Ga3 Ge2 Mg3 Pt1 [P-62m] by DFT (PBEsol) => energy of formation -0.39 eV per atom
C34H24S2 [C2/c] by HSE06+D3(BJ) => volume 9.8 Å³ per atom [observed: volume 10.10 Å³/atom (93 K, diffraction)]
I1 O1 Sc1 [C2/m] by rVV10 => mean electron mass 1.59 electron masses
Fe1 Mn1 [Cmmm] by r2SCAN meta-GGA => net moment 3.26 μB per atom
Mn1 Rh2 Ti1 [P4/mmm] by DFT-LDA (remark: not the ground state; doubtful: it relaxed to a cell whose proportions differ from the given one's by over 8%) => orbital moment of the most magnetic element 0.041 μB
A15 V3Pd by AM05 => density of states within about 0.2 eV of the Fermi level 1.623 states/eV per atom
alpha-CF4, at 2 GPa by rVV10 => calculated band gap 9.33 eV
C10H8N6 [P21], at 0.5 GPa by HISS => mean electron mass 3.15 electron masses